Calculated properties

LaYPd2In4 (Amm2, orthorhombic) by r2SCAN => volume per atom 23 Å3/atom
KHg4As3 (P4/mmm, tetragonal) by PBEsol => volume per atom 25 Å3/atom
Ca3Ni2Ga3 (C2/m) by MACE-MPA-0 (machine-learned potential) => volume per atom 22 Å3/atom
CsCuO (I4/mmm) by MACE-MPA-0 (machine-learned potential) => volume per atom 26 Å3/atom; vs experimental value: CsCuO (Ama2): volume 25.60 Å³/atom (diffraction)
SnPb5S3Te3 (Cm, monoclinic) by PBEsol => volume per atom 29 Å3/atom
K2Al2SeSTe2 (C2, monoclinic) by PBEsol => volume per atom 31 Å3/atom
LiScZrCoCu2Al3 (Pm, monoclinic) by HSE06 => volume per atom 16 Å3/atom
Bi6SeS5Te3 (Cm, monoclinic) by HSE06+D3 => volume per atom 29 Å3/atom
Pb2Si7C (Cm, monoclinic) by r2SCAN => volume per atom 21 Å3/atom
MgAuBiTe3 (P21/m, monoclinic) by SevenNet-0 (machine-learned potential) => volume per atom 31 Å3/atom
CsRbNp2Cu2S6 (Amm2, orthorhombic) by MACE-MPA-0 (machine-learned potential) => volume per atom 26 Å3/atom
PbSnS2 (P4/mmm, tetragonal) by MS1 => volume per atom 26 Å3/atom
Ag2PbMnCl6 (R-3, rhombohedral) by HSE06 => volume per atom 27 Å3/atom
BaCu2InS4 (I-42m, tetragonal) by MACE-MPA-0 (machine-learned potential) => volume per atom 23 Å3/atom
Zn3Al4Ga (R-3m, rhombohedral) by HISS => volume per atom 16 Å3/atom
Li2PtH6 (lithium hexahydridoplatinate(IV)) (Fm-3m, cubic) by PET-OMat-S (machine-learned potential) => volume per atom 8 Å3/atom